Simulation summary

compound, symmetry, system, expt., functional, remark, result
LiNbO3-type NiTiO3, -, +2% biaxial strain in the (0001) plane, unstrained NiTiO3 (R-3): volume 10.11 Å³/atom (diffraction), r2SCAN meta-GGA, -, atomic volume 10 Å3/atom
CdZnS2, P3m1, -, -, DFT (PBEsol), "doubtful: the k-mesh, or the interpolation on it, may be too coarse", ε∞ (isotropic average) 6.234
AgCuBr2, #115, on the lattice of AgCuCl2, -, PBE+D3(BJ), -, mean distance to the closest neighbouring atom 2.595 Å; mean Br-site bond distance (CN = 4) 2.595 Å
B1 InN, -, -, -, WC, -, density of states within about 0.2 eV of the Fermi energy 0.047 states/eV per atom; isotropic shear modulus μ (Hill approximation) 106.3 GPa; isotropic Young's modulus in the Voigt–Reuss–Hill (VRH) scheme 264.4 GPa; single-crystal elastic constant C11 287.5 GPa; single-crystal elastic constant C12 114.2 GPa; single-crystal elastic constant C44 121.9 GPa
Ti2SnSiO8, #47, -, -, HSE06 hybrid DFT, -, computed Eg^dir 2.905 eV
α-Zr, #194, +3% biaxial strain in the (10-10) plane, -, DFT (PBEsol), -, density of states within about 0.2 eV of the Fermi energy 1.155 states/eV per atom; average in-plane stress (tensile positive) 4.687 GPa
Cr2PI, #31, -, -, SevenNet-l3i5 (machine-learned potential), doubtful, atomic volume 19 Å3/atom
Cd3Sc2O6, R3m, -, -, DFT (PBEsol), -, ΔEf -2.1 eV atom⁻¹
Al2NP, #160, -0.5% uniaxial strain along [1-100], -, PET-OMAD-S (machine-learned potential), -, energy difference ΔE with respect to the unstrained lattice 0.124 meV per atom; uniaxial stress (tension positive) -0.626 GPa
Zr2NbO6, #164, -, -, SevenNet-0 (machine-learned potential), without LO-TO splitting, highest Γ-point phonon frequency 467 1/cm
CrIn2O4, #227, -, -, r2SCAN meta-GGA, not the ground state; doubtful, density of states within about 0.4 eV of the Fermi energy 0.459 states/eV per atom
D022 NbAl3, -, at 3 GPa, -, DFT (PBE), -, density of states within about 0.2 eV of the Fermi energy 0.133 states/eV per atom; directionally averaged bare plasma frequency 1.645 eV; Drude plasma frequency for light polarized in the basal plane 1.604 eV; Drude plasma energy ħω_p along the c axis 1.722 eV; ρ × λ (directional average) 73.38 10⁻¹⁶ Ω m²; resistivity–mean free path product in the basal plane 78.70 10⁻¹⁶ Ω m²
CdZnC4N4S4, #82, +1.2% uniaxial strain along [001], -, HSE06@PBE, -, computed bandgap 4.8 eV
ordered GeS0.5Se0.5, -, free-standing 2D crystal, -, rev-vdW-DF2, -, ionisation energy 4.8 eV
O3-NaNiO2, #166, at 5 GPa, "NaNiO2 (monoclinic Jahn-Teller distorted layered structure, C2/m) at ambient pressure: ordered moment 1 μB (powder, for Ni, neutron diffraction)", DFT (PBEsol), -, density of states within about 0.2 eV of the Fermi energy 0.585 states/eV per atom; mean Fermi speed 1.308 10⁵ m/s; spin polarization near EF 99.37 %; maximum local spin moment 0.735 μ_B
Pb2LaNbO6, #12, +0.5% biaxial strain in the (010) plane, -, DFT (PBE), -, atomic volume 16 Å3/atom
ordered TaGa0.5Al0.5, #47, -2.25% biaxial strain in the (001) plane, -, DFT (PBEsol), -, maximum distance from Al to its first-shell neighbors 2.840 Å; out-of-plane strain normal to (001) 1.198 %
Na3SbSeS3, #160, -0.75% biaxial strain in the (0001) plane, -, MACE-MPA-0 (machine-learned potential), -, energy difference ΔE with respect to the unstrained lattice 0.125 meV per atom; average in-plane stress (tensile positive) -0.102 GPa
greenockite (CdS), -, -, "bulk modulus 59 GPa (hexagonal, polycrystal, 293 K)", DFT (PBE), -, bulk modulus B 53 GPa
In3P2As, Imm2, -, -, r2SCAN+D3(BJ)-ATM, doubtful, ε∞ (isotropic average) 10.46; long-wavelength refractive index n∞ averaged over polarisation directions 3.234
LiIn2H6, #150, -, -, DFT (PBEsol), -, atomic volume 12 Å3/atom
rhombohedral LaAlO3, -, +2% biaxial strain in the (11-20) plane, -, DFT-LDA, without LO-TO splitting, highest Γ-point phonon frequency 745 1/cm
Sr2ZrGeO6, #225, -, -, DFT (PBE), -, density ρ 5.654 g/cm3; mean distance to the closest neighbouring atom 2.119 Å; lattice constant a 7.995 Å; mean Zr-site bond distance (CN = 6) 2.076 Å
corundum-type Mg4Ta2O9, P-3c1, -, -, r2SCAN meta-GGA, -, average electron effective mass 1.27 m₀